DFT results

K3Cu8Te2S4 [C2/m] by r2SCAN -> cell volume per atom 20 Å³ per atom
monoclinic C12H10O2 [P2_1/c] by r²SCAN+rVV10 -> cell volume per atom 10 Å³ per atom [lab value: volume = 10.25 Å³/atom (150 K, diffraction)]
orthorhombic Te2Se [Cmcm] by r²SCAN+rVV10 -> cell volume per atom 33 Å³ per atom
orthorhombic La6SnAs4 [Cmcm] by r²SCAN+rVV10 -> cell volume per atom 32 Å³ per atom
monoclinic Rb3CeU2S6 [C2/m] by r²SCAN+rVV10 -> cell volume per atom 29 Å³ per atom
triclinic C24H40N2Si2 [P-1] by r²SCAN+rVV10 -> cell volume per atom 9 Å³ per atom
orthorhombic In3Se [Cmmm] by r²SCAN+rVV10 -> cell volume per atom 27 Å³ per atom
C12H22Au2Cl6F4P2 [C2/m] by r²SCAN+rVV10 -> cell volume per atom 12 Å³ per atom [lab value: volume = 12.70 Å³/atom (178 K, diffraction)]
rhombohedral Rb3Ho3ThTe8 [R-3m] by r²SCAN+rVV10 -> cell volume per atom 39 Å³ per atom
Sr2ScHO3 [P4/nmm] by r2SCAN -> cell volume per atom 15 Å³ per atom
Ti2Pd8Au [C2/m] by r2SCAN -> cell volume per atom 15 Å³ per atom
La8CoIn2 [C2/m] by r2SCAN -> cell volume per atom 31 Å³ per atom
trigonal LaZnSb [P3m1] by r²SCAN+rVV10 -> cell volume per atom 26 Å³ per atom
C4H4ClCuN2S [P-1] by r²SCAN+rVV10 -> cell volume per atom 12 Å³ per atom
Ni3B [I-4] by r2SCAN -> cell volume per atom 9 Å³ per atom [lab value: Ni3B (Pnma): volume = 9.48 Å³/atom (293 K, diffraction)]
rhombohedral Y2Cu7 [R-3m] by r2SCAN -> cell volume per atom 15 Å³ per atom
Tb2Ru2O7 pyrochlore by r2SCAN -> cell volume per atom 12 Å³ per atom
trigonal LaScNi2As2 [P-3m1] by r2SCAN -> cell volume per atom 18 Å³ per atom
rhombohedral CsNa2CeBr6 [R3] by r²SCAN+U -> cell volume per atom 36 Å³ per atom
monoclinic Ti2Nb6Rh [C2/m] by r2SCAN -> cell volume per atom 17 Å³ per atom
Ra2PrNbO6 [C2/m] by r2SCAN -> cell volume per atom 17 Å³ per atom
tetragonal La2Ni4AuP3 [P-4m2] by r2SCAN -> cell volume per atom 16 Å³ per atom
triclinic Mn2MoSe4 [P1] by r2SCAN -> cell volume per atom 22 Å³ per atom
triclinic CsHSeO3 [P-1] by r2SCAN -> cell volume per atom 18 Å³ per atom
monoclinic Ag7Te2S2 [C2/m] by r2SCAN -> cell volume per atom 23 Å³ per atom
monoclinic Ca3Ga2Sn4 [C2/m] by r2SCAN -> cell volume per atom 27 Å³ per atom
Mn3Ni9Ga4 [P4/mmm] by r2SCAN -> cell volume per atom 12 Å³ per atom
La2SeS [Pmmn] by r²SCAN+rVV10 -> cell volume per atom 27 Å³ per atom
monoclinic Pd8Bi2Te [C2/m] by r2SCAN -> cell volume per atom 18 Å³ per atom
trigonal CsPbNiF6 [P312] by r²SCAN+U -> cell volume per atom 20 Å³ per atom
rhombohedral YInPo2 [R-3m] by r²SCAN+rVV10 -> cell volume per atom 35 Å³ per atom
rhombohedral Co2Ni6Cu3 [R-3m] by r2SCAN -> cell volume per atom 11 Å³ per atom